DFT results

hexagonal Li8CoS6 (P6_3cm) by DFT (PBE) => electronic DOS in a window of about ±0.4 eV centered on the Fermi energy 0.390 states/eV per atom, electron spin polarization in an energy window around EF -2.48 %, maximum atom-resolved spin moment 2.396 Bohr magnetons
Fe4PtNi5 (P2/m) by DFT (PBEsol) => lattice parameter a 6.141 Å, lattice constant b 2.538 Å, cell parameter along the c axis 7.545 Å, density 10.45 g/cm3, mean nearest-neighbour (NN) spacing 2.462 Å, conventional-cell β 105.9 degrees
rhombohedral MgSiSb2 (R3m) by MACE-MPA-0 (machine-learned potential) => ΔEf 0.07 eV per atom
tetragonal ordered Sr0.5Ca0.5ZrO3 (P4/mmm) by DFT (PBE) => ΔEf -3.20 eV per atom
trigonal ordered ZnS0.5Se0.5 (P3m1), +1% biaxial strain in the (0001) plane by GW (G₀W₀@PBE) => calculated energy gap 2.42 eV
tetragonal Sr2TiSnO6 (I4/m), +1.6% uniaxial strain along [100] by MACE-MPA-0 (machine-learned potential) (remark: without LO-TO splitting) => highest Γ-point phonon frequency 737 cm^-1
MnNiC2O6 (R-3) by DFT (PBEsol) (remark: doubtful) => directional harmonic mean hole mass ⟨1/mh*⟩⁻¹ 3.371 m_0
trigonal NbSi3C3Sn (P3m1) by rev-vdW-DF2 => electronic DOS in a window of about ±0.2 eV centered on the Fermi energy 0.459 states/eV per atom
Fe4B3C3O15 (R3) by PBE+U => net magnetization 0.04 μB/atom
monoclinic Hf2ZrSe5Te (Cm), -1.5% biaxial strain in the (100) plane by PBE+D3(BJ) => mean atomic volume 24.7 Å³ per atom
rhombohedral LiMn3Fe2O8 (R3m), at 6 GPa by DFT (PBE) => net magnetization 0.86 μB/atom
TiSiO4 (I-4), +0.5% biaxial strain in the (110) plane by DFT (PBE) => lattice parameter a 5.615 Å, cell parameter along the c axis 7.991 Å, density 1.845 g/cm3, mean nearest-neighbour (NN) spacing 1.664 Å, minimum distance from Ti to its nearest neighbors 1.812 Å, distance from Ti to its farthest first-shell neighbor 1.812 Å
Pt3Zn3AlIn (Amm2) by MACE-MPA-0 (machine-learned potential) => incompressibility 126 GPa
orthorhombic MgSn3S4 (Pmm2), at 4.5 GPa by rev-vdW-DF2 => mean atomic volume 21.6 Å³ per atom
Cd6S5Se (P3m1), +0.8% biaxial strain in the (10-10) plane by optB88-vdW => E_strained − E_unstrained 0.698 meV per atom, direction-averaged in-plane stress σip (positive for tension) 0.541 GPa
cubic NaSn3 (Pm-3m), -1.2% uniaxial strain along [001] by DFT (PBEsol) => electronic DOS in a window of about ±0.2 eV centered on the Fermi energy 0.430 states/eV per atom, E_strained − E_unstrained 0.675 meV per atom, uniaxial stress σ (positive in tension) -0.526 GPa
orthorhombic ordered Cd0.25Zn0.75Te (Amm2) by PET-MAD-S 1.6 (machine-learned potential) => mean atomic volume 30.1 Å³ per atom
trigonal ordered Al0.5Ga0.5N (P3m1) by DFT (PBE) => softest optical mode frequency at q = 0 (negative if unstable) 182.7 cm^-1, mean electronic dielectric constant ε∞ 5.160, orientationally averaged refractive index in the long-wavelength limit 2.272, optical anisotropy Δn (ne − no) 0.040 [observed: Al0.5Ga0.5N (alloy, P63mc): electronic permittivity 4.4 (film, in the basal plane, infrared ellipsometry)]
cinnabar (HgS), -3% biaxial strain in the (0001) plane by GW (G₀W₀@PBE) => calculated minimum direct band gap 1.698 eV [observed: unstrained HgS (hexagonal, P3121): band gap 2.0 eV (300 K)]
trigonal Zn6SeS2Te3 (P31m) by HSEsol => calculated energy gap 1.25 eV
monoclinic Nb2Ti2CN (Pm) by MACE-MPA-0 (machine-learned potential) => ΔEf -0.88 eV per atom
tetragonal ordered Ba0.5Sr0.5F2 (P4/mmm) by DFT (PBE) (remark: without LO-TO splitting) => highest Γ-point phonon frequency 326 cm^-1
zinc-blende AlAs by DFT (PBE) => mean electronic dielectric constant ε∞ 9.500, orientationally averaged refractive index in the long-wavelength limit 3.082, optical anisotropy Δn (ne − no) 0.000 [observed: electronic permittivity 8.16, refractive index 3.18 (at the band-gap energy)]
hexagonal BaAlBO3F2 (P-62c) by DFT (PBEsol) => lattice parameter a 4.871 Å, cell parameter along the c axis 9.299 Å, density 4.538 g/cm3, mean nearest-neighbour (NN) spacing 1.730 Å [observed: a = 4.888, c = 9.403 Å (single crystal, 296 K, single-crystal X-ray diffraction)]